Simulation summary

Li2WOF5 (space group Cm); PBEsol; frequency of the lowest Γ-point optical mode (negative values denote imaginary frequencies) 163.3 cm-1
BeHgZn2Te4 (space group P-4m2); M11-L; electron band mass 0.21 m0
Cd4BeSeTe4 (space group I-4m2); r²SCAN; mean atomic volume 31 Å^3/atom
Ru3CuAl2 (space group P3m1); HSE06 (remark: doubtful: it includes the strain energy of another functional's geometry); ΔHf 0.0 eV atom⁻¹
AuIrO2 (space group P63/mmc); LDA+U; frequency of the lowest Γ-point optical mode (negative values denote imaginary frequencies) 33.61 cm-1
SbS2 (space group C2/m), +1% biaxial strain in the (001) plane, other dimensions held; r2SCAN+D3(BJ); frequency of the lowest Γ-point optical mode (negative values denote imaginary frequencies) 18.79 cm-1
NaTlCu2Te2 (space group P-3m1); PET-OMAD-S (machine-learned potential); isotropic shear modulus μ (Hill approximation) 19.66 GPa; VRH Young's modulus 50.18 GPa; second-order elastic constant C11 100.3 GPa; second-order elastic constant C12 49.07 GPa; second-order elastic constant C13 13.42 GPa; second-order elastic constant C33 38.76 GPa
BaSO3 (space group P21/m); PBEsol; incompressibility 55 GPa
Ru2HfSi (space group P4/mmm); PET-OMAD-S (machine-learned potential); Debye temperature from elastic wave velocities 447.1 K
ordered MgS0.25Se0.75 (space group Pm-3m), under 3 GPa; DD-PBE0; calculated band gap 3.0 eV
PbH2CdO2Cl2 (space group P3m1); MACE-MPA-0 (machine-learned potential); incompressibility 23 GPa
tin dioxide (SnO2) (space group P-3m1); LDA (remark: without LO-TO splitting); ω_max(Γ) 496 cm-1 [measured: SnO2 (rutile, P42/mnm): highest zone-centre phonon 779.2 cm⁻¹ (powder, Raman)]
TaPtZn2 (space group P4mm); PET-OMat-S (machine-learned potential); mean atomic volume 15 Å^3/atom
Zn3S2Se (space group R3m), +4.5% biaxial strain in (0001), no Poisson relaxation; PBEsol; energy relative to the unstrained structure 36.79 meV/atom; mean in-plane stress σ∥ (positive = tensile) 6.429 GPa
ScTiCo4 (space group F-43m); WC; ΔHf -0.4 eV atom⁻¹
RbKAuAs (space group P21/m); PBEsol; ΔHf -0.5 eV atom⁻¹